1. GaIr2Ta [I4/mmm]: PBEsol lowest ω_opt(Γ) (< 0 if imaginary) 111.5 cm^-1
2. chalcopyrite AIS, As_{In}, substituted fraction x = 1/10: r2SCAN substitutional energy 2.65 eV
3. HgPbO3 [R-3], neutral Hg vacancy, 40-atom cell: TM net spin magnetization integrated over the cell 2.074 μ_B, maximum atom-resolved spin moment 0.138 μ_B
4. As4BeGe2Zn [I-42m], Sn_{As}, substituted fraction x = 1/16: HSE06 (remark: doubtful: it includes the strain energy of another functional's geometry) substitutional energy 1.58 eV
5. Heusler Cu2GaSc, Lu_{Sc}, substituted fraction x = 1/8: rev-vdW-DF2 near-Fermi-level density of states (DOS, window half-width ≈ 0.4 eV) 0.345 states/eV per atom
6. Mo3Ta4(0001) surface [R-3m], 19.6 Å thin film: r2SCAN-L vacuum work function 3.74 eV
7. GaRu4Zr3 [R-3m], Sn_{Ga}, substituted fraction x = 1/4: PBEsol substitutional energy -0.04 eV
8. Ni3Si (trinickel silicide) [Pm-3m], Pd_{Ni}, substituted fraction x = 1/24: SOGGA (remark: doubtful: it includes the strain energy of another functional's geometry) substitutional energy 0.43 eV
9. GaLa2Pt(100) surface [P21/m], 5.7 Å thin film: PBEsol vacuum work function 2.67 eV
10. RhSnU [P-62m]: PBEsol near-Fermi-level density of states (DOS, window half-width ≈ 0.4 eV) 1.935 states/eV per atom, electron spin polarization in an energy window around EF 78.97 %, maximum atom-resolved spin moment 1.899 μ_B [expt.: ordered moment = 2.1 μB (for U, neutron scattering)]
11. As2Cs2In2S, (110)-oriented slab, about 12 Å thick, orientation given in the ordered crystal's axes, with rubidium in place of the outermost cesium: r2SCAN electron affinity χ 2.31 eV
12. CaSn2SrTe4 [P2/m]: r2SCAN unit-cell edge length a 7.930 angstrom, unit cell dimension b 4.577 angstrom, cell length c 7.989 angstrom
13. As3La2NiRh4 [C222], Ru_{Rh} (site 2 of 3), substituted fraction x = 1/12: r2SCAN near-Fermi-level density of states (DOS, window half-width ≈ 0.4 eV) 0.622 states/eV per atom, electron spin polarization in an energy window around EF -18.38 %, net spin magnetization integrated over the cell 2.583 μ_B, maximum atom-resolved spin moment 0.695 μ_B
14. AsScTe(100) surface [P4/nmm], 3.9 Å thin film: HSE12s+SOC (remark: doubtful: this k-mesh is coarse for a metal) electron affinity χ 4.84 eV
15. GeNiSc(010) surface [Pnma], 4.0 Å thin film: PBEsol surface energy σ 1.84 J m⁻²
16. GeSi9Sn6 [Cm]: HSEsol calculated HOMO-LUMO gap 0.133 eV
17. Ag12CdMg10Pb [C2/m]: SG4 (remark: doubtful: it includes the strain energy of another functional's geometry) ΔE_mix vs. Immm Mg5Ag6Pb and Immm Mg5Ag6Cd 0.681 meV/atom
18. Fe2MnNi5Pt2 [P4/mmm]: r2SCAN near-Fermi-level density of states (DOS, window half-width ≈ 0.4 eV) 0.912 states/eV per atom, electron spin polarization in an energy window around EF -50.45 %, maximum atom-resolved spin moment 3.640 μ_B
19. CoPt4 [I4/mmm], neutral Pt-on-Co antisite, 25-atom cell: r2SCAN avg. 1NN radial relaxation around the defect (+ outward, − inward) 0.043 angstrom, largest host-atom relaxation distance 0.053 angstrom
20. L21 AlCo2Nb(110) surface, 6.3 Å thin film: SOGGA (remark: doubtful: it includes the strain energy of another functional's geometry) surface energy σ 2.47 J m⁻²
21. FeGaMn2, (110)-oriented slab, thickness of about 8 Å, with substitution of the outermost Ga by Al: PBEsol (remark: doubtful: the cells may be in different spin or electronic states, so their differences needn't come from the stated change) near-Fermi-level density of states (DOS, window half-width ≈ 0.2 eV) 1.031 states/eV per atom, electron spin polarization in an energy window around EF 7.66 %, maximum atom-resolved spin moment 3.068 μ_B
22. CSi8Sn(010) surface [Cm], 3.7 Å thin film: LDA (remark: doubtful: it includes the strain energy of another functional's geometry) surface energy σ 1.11 J m⁻²
23. Au3Cu2Pd22Y9 [P1], middle impurity pair: HSE06 (remark: doubtful: it includes the strain energy of another functional's geometry) pair association energy (negative favors association) -0.001 eV
24. CuAl4 [R-3m], (10-11) surface, 7.3 Å film: HISS calculated electronic band gap 0.00 eV
25. Fe5Ga [Cmmm]: PBEsol cell volume per atom 11.3 Å³ per atom
26. AlCo2Hf2Pt2Zn [P-4m2], neutral v_{Co}, 32-site supercell: r2SCAN near-Fermi-level density of states (DOS, window half-width ≈ 0.4 eV) 0.293 states/eV per atom, electron spin polarization in an energy window around EF 67.68 %, net spin magnetization integrated over the cell 9.006 μ_B, maximum atom-resolved spin moment 1.562 μ_B
27. CdP2 [Pna21]: PBEsol cell volume per atom 22.9 Å³ per atom [expt.: volume = 23.07 Å³/atom (diffraction)]
28. AsGa3PSb [P21], Sn_{Sb}, substituted fraction x = 1/8: r2SCAN (remark: doubtful) substitutional energy 0.86 eV
29. In4P3Sb [R3m]: OFR2 (remark: doubtful: it includes the strain energy of another functional's geometry) enthalpy of formation -0.24 eV per atom
30. BHf2N(100) surface [Cmcm], 8.3 Å thin film: PBEsol surface energy σ 2.99 J m⁻²
31. CdS (cadmium(II) sulfide) [Pmmn], (010)-oriented surface, 12.7 Å thin film: HSEsol+SOC calculated electronic band gap 2.38 eV [expt.: bulk CdS (phase not stated): band gap = 2.4 eV (bulk crystal)]
32. Ir2MnNi6(001) surface [P-1], 10.8 Å thin film: LDA (remark: not the ground state) vacuum work function 4.75 eV